Computed values

With hybrid DFT (HSE06), we obtain for tetragonal C2NiU in P4/nmm, No. 129 a calculated bandgap energy of 0.00 eV.
With DFT (r2SCAN), we obtain for orthorhombic yttrium orthoborate in Cmcm, No. 63 a band gap pressure coefficient of 23.0 meV/GPa, a calculated slope of Eg versus the natural logarithm of volume of -3.98 eV, a calculated volume deformation potential of the minimum direct band gap of -4.22 eV and a bulk modulus under hydrostatic loading of 173 GPa. Experiment gives YBO3 (monoclinic pseudo-vaterite, C2/c) a bulk modulus of 164 GPa (high-pressure powder XRD).